beryllium cadmium selenide (BeCdSe$_{2}$) (P$\bar{4}$m2, no. 115), neutral missing beryllium atom, 32-atom host supercell by DFT-r2SCAN => average outward displacement of the defect's nearest neighbors 0.056 angstrom, largest displacement magnitude among host-lattice atoms 0.107 angstrom
intermetallic Hf$_{6}$GaBi$_{2}$(10$\bar{1}$0) surface (P$\bar{6}$2m, no. 189), 13.1 Å thin film by DFT (LDA) => DOS near E$_{F}$ (about ±0.2 eV) 0.927 states/eV per atom
barium calcium iron oxide (Ba$_{3}$CaFe$_{2}$O$_{9}$) (P$\bar{3}$m1, no. 164), neutral calcium-on-iron antisite defect, supercell size: 30 atoms, reference: pure elements by DFT-PBEsol => formation energy 2.07 eV
sodium neptunium oxide (Na$_{4}$NpO$_{5}$) (I4/m, no. 87) by DFT-PBEsol => magnetization M 0.10 μ_B/atom
intermetallic Sc$_{4}$RuCo (I422, no. 97), neutral scandium-on-cobalt antisite defect, supercell size: 24 atoms, reference: pure elements by DFT-r2SCAN => formation energy 1.59 eV
strontium hafnium oxide (SrHfO$_{3}$) (Ima2, no. 46) by DFT (LDA) => V/N 14.4 Å³ per atom
AgIn3P2Te2 (P-4m2), Ge substituting for In (next to 2 P and 2 Te), 1 in 12 by PET-OMat-S+D3(BJ) (machine-learned potential) => substitutional energy 0.97 eV
Sn4S7Te (Pm) by r2SCAN+rVV10 => enthalpy of formation -0.51 eV atom⁻¹
Ga$_{2}$Al$_{2}$AsSb$_{3}$ (Cm, no. 8), neutral gallium-on-antimony antisite defect (site 6 of 6), supercell size: 48 atoms, reference: pure elements by DFT-r2SCAN => formation energy 2.08 eV
strontium scandium phosphide (SrScP) (P4/nmm, no. 129), sulfur-on-phosphorus substitution, 1 out of 8 by DFT-PBEsol => substitutional energy -0.70 eV
AlBP$_{2}$(100) surface (Pmn2$_{1}$, no. 31), 15.5 Å thin film by DFT (LDA) => ionisation energy 5.29 eV
Pt$_{4}$Se$_{3}$SO$_{16}$ (Imm2, no. 44) by SevenNet-0 (machine-learned potential) (remark: doubtful: it relaxed to a cell whose proportions differ from the given one's by over 8%) => enthalpy of formation -0.59 eV atom⁻¹
barium calcium tungsten oxide (Ba$_{2}$CaWO$_{6}$) (C2/m, no. 12), (010) face, 5.9 Å thin film by DFT-PBEsol => electron affinity χ 2.16 eV
intermetallic HfNbRh$_{6}$ (P4/mmm, no. 123), neutral missing hafnium atom, supercell size: 32 atoms, reference: pure elements by PET-OMat-S (machine-learned potential) => formation energy 5.27 eV
Ga$_{3}$NP$_{2}$(100) surface (I$\bar{4}$m2, no. 119), 7.3 Å thin film by SCAN+rVV10 => fraction of incident light absorbed by the unsupported film at 589 nm 1.174 %, fraction of incident light absorbed by the unsupported film at 193 nm 19.54 %
intermetallic Sc$_{2}$HfRu$_{3}$ (P4/mmm, no. 123) by DFT-PBEsol => V/N 16.1 Å³ per atom
intermetallic LaPtPdIn, (10$\bar{1}$0)-cut slab, approximately 8 Å thick, with Ce on the outermost La sites by DFT-PBEsol => E$_{vac}$ − E$_{F}$ 3.67 eV
CaMnAsH (P4/nmm), (100) surface, 3.8 Å film by DFT (LDA) => DOS near E$_{F}$ (about ±0.2 eV) 0.672 states/eV per atom, spin polarization near E$_{F}$ -45.22 %, max. atomic spin moment m$_{s}$ 3.397 Bohr magnetons
Sr$_{2}$CuGaO$_{3}$S(100) surface (P4/nmm, no. 129), 9.6 Å thin film by r2SCAN+D4 => calculated bandgap 0.34 eV; vs experimental value: bulk Sr2CuGaO3S (P4/nmm): band gap = 2.43 eV (powder, diffuse reflectance)
CsK2Sb (Fm-3m) by HSEsol => calculated bandgap 1.43 eV; vs experimental value: band gap = 1.0 eV
niobium tin sulfide (NbSn$_{2}$S$_{6}$), neutral missing sulfur atom (next to 1 Nb and 2 Sn) in a sheet, 27-atom host supercell by DFT-HSE06 (remark: doubtful) => E$_{vac}$ − E$_{F}$ 5.52 eV
intermetallic V$_{4}$Rh$_{4}$Co (I4/mmm, no. 139), palladium-on-rhodium substitution, 1 out of 12 by SG4 (remark: doubtful: it includes the strain energy of another functional's geometry) => substitutional energy 0.51 eV
Cu2I3 (Cc) by DFT-HSE06 => calculated bandgap 0.00 eV
Li2BaMg2Si2 (R-3m), (10-10) surface, 6.5 Å film by DFT-r2SCAN (remark: doubtful: it includes the strain energy of another functional's geometry) => surface energy γ 1.00 J/m²